MnFeGe [Pmmn], at 6 GPa by rev-vdW-DF2+SOC => net moment 1.59 μB/atom
MnAu8Cu2 [C2/m], ε_biax = +1.5% in the (100) plane by PBEsol => longest distance from Au to its first shell of neighbours 3.039 Å, strain normal to the (100) plane -2.356 %
wolframite indium tantalate, ε_biax = +1% in the (001) plane by HSE06 => lattice constant a 4.888 Å, lattice constant b 5.862 Å, lattice constant c 5.123 Å, density 8.142 g/cm³, mean distance to the nearest neighbour 1.965 Å, shortest distance from O to its first shell of neighbours 1.895 Å; vs expt.: InTaO4 (wolframite, P2/c): a = 4.826, b = 5.775, c = 5.155 Å (powder XRD, on the paper's own axes)
ordered TiSe1.5Te0.25S0.25 [P1], in the Mo4Se6TeS lattice by HISS+SOC => calculated band gap 0.00 eV
Ti4MoN5 [I4/mmm] by MACE-MPA-0 (machine-learned potential) => bulk modulus 275 GPa
Sr4CaZn [P4/mmm] by HSEsol => volume 43.7 Å³/atom
ordered WSnS2.5Se1.5 [P3m1] by r2SCAN+rVV10 => volume 21.8 Å³/atom
SnO2 (tin dioxide) [Ama2] by mBJ => onset of strong absorption (10 per μm) 4.829 eV, reflectance at 589 nm 4.192 %, refractive index at 589 nm 1.515, extinction coefficient at 589 nm 0.000, refractive index at 193 nm 1.349, extinction coefficient at 193 nm 0.525; vs expt.: SnO2 (P42/mnm): refractive index = 2 (at 589 nm)
Mn2CoGe [P4/mmm] by HSE03 (remark: doubtful: it relaxed to a cell whose proportions differ from the given one's by over 8%) => lowest optical phonon at the zone centre (negative if imaginary) 146.3 cm⁻¹
Zr3S2Te2Se2 [P1], 53% unlike-species pairs, P1 ordering by MACE-MPA-0 (machine-learned potential) (remark: doubtful: it includes the strain energy of another functional's geometry) => energy of formation -1.24 eV/atom
Cs2Rb2AgAuP2 [C2], +2.4% shear deformation between [010] and [100] by HSE06 => calculated smallest direct gap 1.625 eV, hole mass (harmonic mean over directions) 1.579 m_e, energy relative to the unstrained cell 0.500 meV/atom, shear stress 0.085 GPa
CoV [Pm-3m], +0.5% strain applied along the [110] axis by OFR2 => net moment 0.97 μB/atom
Mo3GeSi5 [I4mm], ε_biax = -1% in the (110) plane by PBEsol => density of states within about 0.2 eV of the Fermi level 0.087 states/eV per atom, energy relative to the unstrained cell 4.766 meV/atom, mean in-plane stress, positive in tension -5.720 GPa
ordered Cs0.75Na0.25Se [Immm] by HSE06 => calculated band gap 1.55 eV
VSn4S8Se2 [P3m1] by LDA => density of states within about 0.4 eV of the Fermi level 0.217 states/eV per atom, spin polarisation near the Fermi level 66.77 %, largest spin moment on one atom 1.119 μB
TeAsI [P21/m] by GLLB-SC => hole mass (harmonic mean over directions) 0.795 m_e
AgInTe2 (silver indium telluride) [P3m1], ε_biax = +1.6% in the (0001) plane by MACE-MPA-0 (machine-learned potential) => energy relative to the unstrained cell 3.288 meV/atom, mean in-plane stress, positive in tension 0.913 GPa
FePd5Sb [P4/mmm] by r2SCAN => density of states within about 0.4 eV of the Fermi level 0.392 states/eV per atom, largest spin moment on one atom 3.576 μB
CaH2 (calcium hydride) [Fm-3m] by HSE06 => lattice constant a 5.426 Å, density 1.750 g/cm³, mean distance to the nearest neighbour 2.350 Å, shortest distance from Ca to its first shell of neighbours 2.350 Å, longest distance from Ca to its first shell of neighbours 2.350 Å; vs expt.: CaH2 (orthorhombic, Pnma): density = 1.902 g/cm³
Sc3YN2 [P63/mmc], at 8 GPa by PET-OMat-S (machine-learned potential) => volume 15.7 Å³/atom
Sc3AlO6 [R3], external pressure of 9 GPa by B3LYP => calculated smallest direct gap 6.688 eV
K2HgSiTe4 [I-42m] by HSE06 => energy of formation -0.63 eV/atom
Sn2SO5 [P-421c] by r2SCAN => energy of formation -1.46 eV/atom
niobium gallium carbide MAX phase [P63/mmc], -0.5% strain applied along the [0001] axis by r2SCAN => mean transverse strain 0.169 %
ZrVMoGa4 [I-4m2] by HSE06 => energy of formation -0.43 eV/atom
PdCu2In2 [R-3m] by GAM => volume 17.2 Å³/atom
Zn3Bi2S2Cl8 [C2/m] by PBEsol+D3(BJ) => mean electron mass 0.70 m_e
TiSiO4 (titanium orthosilicate) [F-43m] by rigid-ion Morse (force field) => lowest optical phonon at the zone centre (negative if imaginary) 80.54 cm⁻¹
WCo2 [C2/m], external pressure of 3 GPa by HSE06 => density of states within about 0.2 eV of the Fermi level 0.583 states/eV per atom
La2Sc2HfZrPt4 [C222] by r2SCAN+SOC => density of states within about 0.2 eV of the Fermi level 0.798 states/eV per atom
Ca2Ag2GaSn3 [Cm], external pressure of 0.5 GPa by MACE-MPA-0 (machine-learned potential) => volume 24.0 Å³/atom
AuAlGeSe4 [I-4] by r2SCAN => elastic constant C33 62.29 GPa, elastic constant C44 25.98 GPa, Poisson's ratio (Hill average) 0.283, longitudinal speed of sound in a polycrystal 3.435 km/s, transverse speed of sound in a polycrystal 1.889 km/s, elastic Debye temperature 214.6 K